First-principles data

Compound, Space group, System, Method, Remark, Result, measured
tetragonal LaFeNb₂O₇Br, P4/mmm, -, PET-OMat-S (machine-learned potential), -, elastic constant C44 29.52 GPa; Poisson's ratio (Hill average) 0.329; longitudinal speed of sound in a polycrystal 6.254 km/s; transverse speed of sound in a polycrystal 3.155 km/s; elastic Debye temperature 420.3 K, -
tetragonal Ni₃Ga intermetallic, I4/mmm, -, r²SCAN, -, volume 11.1 Å³ per atom, -
D024 TiPt₃, -, -2% isotropic strain within the (0001) plane, r²SCAN, "doubtful: the average over energy may be far from the value at the Fermi level itself, and can even change the other way", density of states within about 0.4 eV of the Fermi level 0.509 states/eV per atom, -
hexagonal perovskite BaNiO₃, -, -2% isotropic strain within the (0001) plane, M06-SX, -, computed smallest direct gap 3.678 eV, -
monoclinic zirconium tantalum platinum germanide ZrTa₃Pt₂Ge₄, Cm, under uniaxial strain of +1% in the [001] direction, HSE12+SOC, -, density of states within about 0.2 eV of the Fermi level 0.262 states/eV per atom, -
V2AlC, R-3m, -, r²SCAN, -, volume 12.1 Å³ per atom, -
LiTaPtZn, F-43m, -, LDA, without LO-TO splitting, top optical phonon 430 cm⁻¹, -
tetragonal strontium zinc gallium silicide Sr₂Zn₃Ga₄Si, P-4m2, +1.6% isotropic strain within the (001) plane, WC, doubtful, density of states within about 0.2 eV of the Fermi level 0.275 states/eV per atom, -
rhombohedral In₂Ga₃AsSb₄, R3m, -, r²SCAN+D3(BJ), -, volume 29.6 Å³ per atom, -
monoclinic Ti₅Cd₂ intermetallic, C2/m, -, PET-OMat-S (machine-learned potential), -, volume 18.1 Å³ per atom, -
cubic ZnO₂, -, under uniaxial strain of +1.5% in the [111] direction, r²SCAN, -, computed band gap 2.73 eV, "ZnO2 (Pa-3): band gap 4.5 eV (nanostructure, optical measurement)"
cubic Cu₃IrIn₈ intermetallic, Pm-3m, -, r²SCAN, -, bulk modulus 79 GPa, -
monoclinic C₂₈H₃₂CdO₉, C2, under an applied pressure of 3 GPa, r²SCAN+rVV10, doubtful, hole mass (harmonic mean over directions) 5.293 m_e, -
tetragonal Hf₃Au₅ intermetallic, P4/mmm, -, SevenNet-0 (machine-learned potential), -, volume 19.0 Å³ per atom, -
AgTmS2, R-3m, on the lattice of KTmS2, GGA-PBEsol, -, density of states within about 0.2 eV of the Fermi level 2.341 states/eV per atom; mean Fermi velocity 0.577 10⁵ m/s; spin polarisation near the Fermi level -90.58 %; largest spin moment on one atom 1.599 μB, -
monoclinic rhenium platinum sulfide RePt₃S₈, C2/m, -, rVV10, -, volume 19.2 Å³ per atom, -